How well do first-principles methods describe FeSi (Pm-3m)?

Bulk modulus: calculated: MACE-MPA-0 (machine-learned potential) 348.3 GPa; PET-OMAD-S (machine-learned potential) 240 GPa; DFT-r2SCAN 271 GPa; WC 251.3 GPa; DFT-PBEsol 260.6 GPa; SevenNet-l3i5 (machine-learned potential) 227.8 GPa; DFT-PBE 238 GPa; DFT (LDA) 273.9 GPa; LAK 264.3 GPa | experiment: 225 GPa (powder, experimental equation of state to 67 GPa)